{"formula": "K2CN2", "sg": "C2/m", "xc": "optB88-vdW", "remark": "doubtful", "hole mass (harmonic mean over directions) [m_e]": 3.016}
{"formula": "VCu3", "sg": "P6_3/mmc", "xc": "r2SCAN meta-GGA", "remark": "not the ground state", "bulk modulus [GPa]": 136}
{"formula": "MnPtS4", "sg": "C2/m", "xc": "BEEF-vdW", "volume [Å³/atom]": 21}
{"formula": "Nb2MnTe4", "sg": "C2/m", "case": "uud spin arrangement", "xc": "HSE06 hybrid DFT", "calculated band gap [eV]": 0.0}
{"formula": "beta-MgMoO4", "case": "(001) biaxial strain, ε∥ = -2.25%, ε⊥ = 0", "xc": "PET-OMAD-S (machine-learned potential)", "energy relative to the unstrained cell [meV/atom]": 9.317, "mean in-plane stress, positive in tension [GPa]": -5.180}
{"formula": "CaPdSn2", "sg": "Cmcm", "xc": "HSEsol", "density of states within about 0.2 eV of the Fermi level [states/eV per atom]": 0.319}
{"formula": "In3GaAl2As6", "sg": "Cm", "case": "(001) biaxial strain, ε∥ = +2.4%, ε⊥ = 0", "xc": "r2SCAN meta-GGA", "onset of strong absorption (10 per μm) [eV]": 1.922, "reflectance at 589 nm [%]": 37.88, "refractive index at 589 nm": 4.056, "extinction coefficient at 589 nm": 0.745, "refractive index at 193 nm": 1.135, "extinction coefficient at 193 nm": 2.504}
{"formula": "Ta2O5", "sg": "C2/m", "case": "at 12 GPa", "experimental value": "Ta2O5 (α, orthorhombic (low)) at ambient pressure: density 8.3 g/cm³", "xc": "HSE06 hybrid DFT", "density [g/cm³]": 8.239, "mean distance to the nearest neighbour [Å]": 1.894, "shortest distance from Ta to its first shell of neighbours [Å]": 1.875, "longest distance from Ta to its first shell of neighbours [Å]": 2.022, "change in volume [%]": -29.49}
{"formula": "Ba2LaTaO6", "sg": "R-3", "case": "-0.75% axial strain in the [1-100] direction", "xc": "rSCAN", "remark": "doubtful", "hole mass (harmonic mean over directions) [m_e]": 1.639}
{"formula": "In2Ga3As4Sb", "sg": "R3m", "case": "lattice parameters set to In2Ga3P4Sb values", "xc": "HSE06 hybrid DFT", "calculated band gap [eV]": 0.5}
{"formula": "Mn4CuAl5", "sg": "P4/mmm", "xc": "PET-OMat-S (machine-learned potential)", "volume [Å³/atom]": 13}
{"formula": "Mo3V2", "sg": "P4/mmm", "case": "lattice parameters set to Mo3Cr2 values", "xc": "GGA-PBEsol", "mean distance to the nearest neighbour [Å]": 2.604, "mean distance from the V site to its 8 nearest neighbours [Å]": 2.601}
{"formula": "Cd7Al", "sg": "Fm-3m", "xc": "HSE06 hybrid DFT", "remark": "doubtful", "density of states within about 0.2 eV of the Fermi level [states/eV per atom]": 0.294}
{"formula": "SnSeS", "sg": "P3m1", "xc": "r²SCAN+rVV10", "calculated smallest direct gap [eV]": 1.228}
{"formula": "Ga2Al8P4Sb5As", "sg": "C2", "case": "+1% biaxial strain in the (001) plane", "xc": "r2SCAN meta-GGA", "volume [Å³/atom]": 25}
{"formula": "Fe3Mn2PdNi6", "sg": "Pmm2", "xc": "MACE-MPA-0 (machine-learned potential)", "bulk modulus [GPa]": 157}
{"formula": "MoRh3Al2", "sg": "P4/mmm", "case": "+0.75% axial strain in the [001] direction", "xc": "r2SCAN meta-GGA", "remark": "doubtful: the average over energy may be far from the value at the Fermi level itself, and can even change the other way", "density of states within about 0.2 eV of the Fermi level [states/eV per atom]": 0.371}
{"formula": "YBi", "sg": "Pm-3m", "xc": "rMS-RPBEl", "remark": "doubtful", "mean Fermi velocity [10⁵ m/s]": 3.588}
{"formula": "NbSBr2", "sg": "C2", "xc": "PET-OMAD-S+D3(BJ) (machine-learned potential)", "remark": "doubtful: it relaxed to a cell whose proportions differ from the given one's by over 8%", "volume [Å³/atom]": 24}
{"formula": "Al5PAs3Sb", "sg": "C222", "case": "40% unlike-species pairs, C2 ordering", "xc": "mBJ", "hole mass (harmonic mean over directions) [m_e]": 0.322}
{"formula": "bcc Nb", "experimental value": "bulk modulus 169 GPa (bcc)", "xc": "ADP (force field)", "bulk modulus [GPa]": 153}
{"formula": "Ba3SrGe2O6", "sg": "P-3m1", "case": "-1% biaxial strain in the (10-10) plane", "xc": "rMS-RPBEl", "hole mass (harmonic mean over directions) [m_e]": 1.099}
{"formula": "Cd6S2SeTe3", "sg": "Cm", "case": "-2% biaxial strain in the (001) plane", "xc": "GGA-PBEsol", "remark": "doubtful: the gap is so narrow that the bands may be inverted", "hole mass (harmonic mean over directions) [m_e]": 0.109}
{"formula": "FePdAs", "sg": "P4/nmm", "xc": "HSE12s", "density of states within about 0.2 eV of the Fermi level [states/eV per atom]": 0.321, "spin polarisation near the Fermi level [%]": 1.05, "largest spin moment on one atom [μB]": 3.423}